First-principles data

Within PET-OMat-S (machine-learned potential), Mn2SeTe (P2/m, #10) (+3% [001] uniaxial strain) is found to have a total energy per atom referenced to zero strain of 4.292 meV per atom and a uniaxial stress (tension positive) of 1.946 GPa.

A sheet of ScSbSe2Te (biaxial strain ε_∥ = +2%) was studied in WC, where its computed lowest direct bandgap equals 1.302 eV.

Al3In2As5 (R3m, #160) was studied in GFN1-xTB (tight binding), where its volume per atom equals 23.6 Å³/atom.

SnCd4GeSi2N8 (P1, #1) was studied in PET-OMAD-S (machine-learned potential), where its volume per atom equals 13.0 Å³/atom.

ZrHf3O8 (Pmm2, #25) was studied in GGA-PBEsol, where its wavenumber of the lowest-lying optical phonon at the Brillouin zone centre (negative if imaginary) equals 79.10 cm^-1.

Within GGA-PBE, B4PN3 (P-43m) is found to have a bulk modulus B_0 of 278 GPa.

LaSc2BiO6 (R32) was studied in CHGNet 0.3.0 (machine-learned potential), where its volume per atom equals 13.4 Å³/atom.

MoWN2 (C2/c, #15) was studied in AM05 (remark: doubtful: the cells may differ in a second way, such as a distortion that only some of them made, so their differences needn't come from the stated change), where its density of states N(E) averaged over approximately E_F ± 0.4 eV equals 0.453 states/eV per atom.

Within HSE06@PBE, Al2Ga4SbPAs4 (C2, #5) (+2% equibiaxial strain in (001), other strain components zero) is found to have a computed band gap of 1.07 eV.

Within PBE+D3(BJ), TaMoS4 (P-6m2) is found to have a ρ_calc of 6.218 g/cc, a mean NN distance of 2.433 Å, a lattice constant a of 3.227 Å, a c of 12.00 Å and a mean distance between the molybdenum site and the 6 closest atoms of 2.415 Å.

Within SevenNet-0 (machine-learned potential), TaNiSi (F-43m) (on the lattice of VNiSi) is found to have a wavenumber of the lowest-lying optical phonon at the Brillouin zone centre (negative if imaginary) of 263.9 cm^-1.

Within CHGNet 0.3.0 (machine-learned potential), scheelite NbLaO4 (under +1.5% shear between [110] and [001]) is found to have a total energy per atom referenced to zero strain of -0.106 meV per atom and a shear component of the stress tensor of 0.072 GPa.

Pd5Pt5Ba2 (Cmmm, #65) (under biaxial strain of -0.75% in the (001) plane) was studied in PET-OMat-S (machine-learned potential), where its volume per atom equals 19.5 Å³/atom.

Pt (under biaxial strain of +1.2% in the (111) plane) was studied in GFN1-xTB (tight binding), where its volume per atom equals 17.2 Å³/atom. As measured, unstrained Pt (Fm-3m) has a volume of 15.09 Å³/atom (diffraction).

Within DFT-LDA, In6P5As (P-4m2, #115) is found to have an average electron effective mass of 0.03 mₑ.

Within HSE06@PBE, Zr3Si3N8 (C2, #5) (external pressure of 4 GPa) is found to have a computed band gap of 2.81 eV.

Within GGA-PBEsol, TaLuO4 (I-4m2, #119) is found to have a ρ_calc of 8.187 g/cc, a mean NN distance of 2.006 Å, a lattice constant a of 3.973 Å, a c of 10.79 Å and a mean distance between the lutetium site and the 6 closest atoms of 2.212 Å. In the lab, TaLuO4 (phase not stated) shows a density of 9.75 g/cm³.

Within DFT-LDA, CdSnCl4 (C2/m) (on the lattice of PbSnCl4) (remark: doubtful) is found to have a hole eff. mass (directional harmonic avg.) of 2.418 mₑ.

WHfN2 (P4/mmm, #123) was studied in GGA-PBEsol, where its volume per atom equals 10.7 Å³/atom.

orthorhombic RuSrO3 (-1% [001] uniaxial strain) was studied in SevenNet-l3i5 (machine-learned potential), where its total energy per atom referenced to zero strain equals 0.509 meV per atom and its uniaxial stress (tension positive) equals -1.288 GPa.

Within MACE-MPA-0 (machine-learned potential), purple plague (Al2Au) (Fm-3m, #225) is found to have a volume per atom of 18.5 Å³/atom. When it is measured, the volume is 18.00 Å³/atom (diffraction).

Ta2SSe3 (Cm, #8) was studied in PBE+D3(BJ), where its total energy with respect to the Pm-ordered phase equals -0.147 meV per atom.

Within r2SCAN meta-GGA, HfFe2BaO6 (P4/mmm, #123) is found to have a density of states N(E) averaged over approximately E_F ± 0.2 eV of 0.432 states/eV per atom, a degree of spin polarisation around E_F of -60.71 % and a largest atomic spin magnetic moment of 3.534 Bohr magnetons.

Within GGA-PBE, MnCrSe2 (P-3m1, #164) (external pressure of 2.5 GPa) (remark: not the ground state) is found to have a lattice constant a of 3.757 Å, a c of 5.821 Å, a ρ_calc of 6.183 g/cc, a mean NN distance of 2.598 Å, a shortest center-to-vertex distance in the Cr coordination polyhedron of 2.583 Å and a maximum distance from Cr to its first-shell neighbors of 2.910 Å.

WC-type HfS was studied in DFT-LDA, where its bulk modulus B_0 equals 182 GPa.

Within PBE+D3(BJ), Ge2S3Se (P3m1, #156) is found to have a computed band gap of 0.00 eV.

Sn2PbBaO6 (P4/mmm, #123) was studied in SevenNet-l3i5 (machine-learned potential) (remark: without LO-TO splitting), where its ω_max(Γ) equals 667 cm^-1.

Within PET-OMat-S (machine-learned potential), Ni3VSi8 (Cmmm, #65) is found to have an E_form of -0.23 eV/atom.

SnTiBa2O6 (P4/mmm, #123) (-2.4% equibiaxial strain in (100), other strain components zero) was studied in GGA-PBEsol (remark: doubtful), where its average electron effective mass equals 0.63 mₑ.

Within DFT-LDA, Pb2ZrSnO6 (R3m) (at 5 GPa) is found to have a lattice constant a of 5.723 Å, a c of 14.16 Å, a ρ_calc of 8.935 g/cc, a mean NN distance of 2.092 Å, a shortest center-to-vertex distance in the Pb coordination polyhedron of 2.439 Å and a maximum distance from Pb to its first-shell neighbors of 2.474 Å.

Within PET-MAD-S 1.6 (machine-learned potential), GaAl3N4 (Cm) (Cm order with 46% unlike pairs) is found to have an E_form of -1.41 eV/atom.

Within PBE+D3(BJ), Cu2PBr (P-6m2, #187) (external pressure of 6 GPa) is found to have a density of states N(E) averaged over approximately E_F ± 0.4 eV of 0.325 states/eV per atom.